DFT results

rhombohedral Ca₂CoIr [R3m, No. 160] / r2SCAN+rVV10 / shear modulus G: 18.5 GPa / E-modulus: 48.2 GPa / Poisson coefficient: 0.30 / ρ: 5.20 g cm⁻³ / inverse volume compressibility: 32.3 GPa / universal elastic anisotropy (AU): 4.6
trigonal AgMoTeO₆ [P3̄1c, No. 163] / r2SCAN meta-GGA / shear modulus G: 22.0 GPa / E-modulus: 60.3 GPa / Poisson coefficient: 0.37 / ρ: 5.87 g cm⁻³ / inverse volume compressibility: 56.7 GPa / universal elastic anisotropy (AU): 4.9
triclinic LiC₅H₃O₂N₄·2H₂O [P1, No. 1] / r2SCAN+rVV10 / shear modulus G: 11.0 GPa / E-modulus: 29.3 GPa / Poisson coefficient: 0.33 / ρ: 1.73 g cm⁻³ / inverse volume compressibility: 19.2 GPa / universal elastic anisotropy (AU): 22
monoclinic Mn₂TiSe₄ [Cm, No. 8] / r2SCAN meta-GGA / shear modulus G: 28.0 GPa / E-modulus: 71.3 GPa / Poisson coefficient: 0.27 / ρ: 5.33 g cm⁻³ / inverse volume compressibility: 51.6 GPa / universal elastic anisotropy (AU): 0.16
monoclinic RbHC₄O₄Cl₆ [C2/c, No. 15] / r2SCAN+rVV10 / shear modulus G: 6.7 GPa / E-modulus: 17.4 GPa / Poisson coefficient: 0.30 / ρ: 2.37 g cm⁻³ / inverse volume compressibility: 14.2 GPa / universal elastic anisotropy (AU): 1.6
monoclinic YZr₅N₄ [C2/m, No. 12] / r2SCAN meta-GGA / shear modulus G: 105 GPa / E-modulus: 263 GPa / Poisson coefficient: 0.25 / ρ: 6.59 g cm⁻³ / inverse volume compressibility: 178 GPa / universal elastic anisotropy (AU): 0.14
tetragonal Y₄ScS₅ [I4/mmm, No. 139] / r2SCAN meta-GGA / shear modulus G: 50.0 GPa / E-modulus: 129 GPa / Poisson coefficient: 0.29 / ρ: 4.54 g cm⁻³ / inverse volume compressibility: 100 GPa / universal elastic anisotropy (AU): 2.4
AgMo6Te6 [C2/m] / r2SCAN+rVV10 / shear modulus G: 18.0 GPa / E-modulus: 46.5 GPa / Poisson coefficient: 0.29 / ρ: 7.38 g cm⁻³ / inverse volume compressibility: 29.3 GPa / universal elastic anisotropy (AU): 7.2
orthorhombic RhCuAl₂ [Cmme, No. 67] / r2SCAN meta-GGA / shear modulus G: 102 GPa / E-modulus: 256 GPa / Poisson coefficient: 0.25 / ρ: 6.95 g cm⁻³ / inverse volume compressibility: 174 GPa / universal elastic anisotropy (AU): 0.34
orthorhombic VCrB₃ [Cmcm, No. 63] / r2SCAN meta-GGA / shear modulus G: 225 GPa / E-modulus: 523 GPa / Poisson coefficient: 0.16 / ρ: 5.48 g cm⁻³ / inverse volume compressibility: 257 GPa / universal elastic anisotropy (AU): 0.11
SnSb2Se5 [P1] / r2SCAN+rVV10 / shear modulus G: 5.7 GPa / E-modulus: 14.8 GPa / Poisson coefficient: 0.30 / ρ: 4.73 g cm⁻³ / inverse volume compressibility: 10.6 GPa / universal elastic anisotropy (AU): 5.7
CoNi5 [P-6m2] / r2SCAN meta-GGA / shear modulus G: 96.1 GPa / E-modulus: 251 GPa / Poisson coefficient: 0.31 / ρ: 9.23 g cm⁻³ / inverse volume compressibility: 218 GPa / universal elastic anisotropy (AU): 0.47
hexagonal Ga2S3 [P61] / r2SCAN meta-GGA / shear modulus G: 26.7 GPa / E-modulus: 64.7 GPa / Poisson coefficient: 0.21 / ρ: 3.56 g cm⁻³ / inverse volume compressibility: 36.4 GPa / universal elastic anisotropy (AU): 0.31; vs observed: Ga2S3 (Cc): bulk modulus = 49 GPa (powder, high-pressure X-ray diffraction data of Lai et al.); Ga2S3 (α, monoclinic, Cc): density = 3.74 g/cm³
orthorhombic AgP₄N₇ [Pmn2₁, No. 31] / r2SCAN meta-GGA / shear modulus G: 76.0 GPa / E-modulus: 186 GPa / Poisson coefficient: 0.23 / ρ: 3.99 g cm⁻³ / inverse volume compressibility: 113 GPa / universal elastic anisotropy (AU): 0.57
tetragonal CrPd₅Te [P4/mmm, No. 123] / r2SCAN meta-GGA / shear modulus G: 46.7 GPa / E-modulus: 126 GPa / Poisson coefficient: 0.35 / ρ: 10 g cm⁻³ / inverse volume compressibility: 142 GPa / universal elastic anisotropy (AU): 0.76
monoclinic LaP₅ [P2₁/m, No. 11] / r2SCAN meta-GGA / shear modulus G: 27.2 GPa / E-modulus: 68.9 GPa / Poisson coefficient: 0.26 / ρ: 3.67 g cm⁻³ / inverse volume compressibility: 33.4 GPa / universal elastic anisotropy (AU): 3.9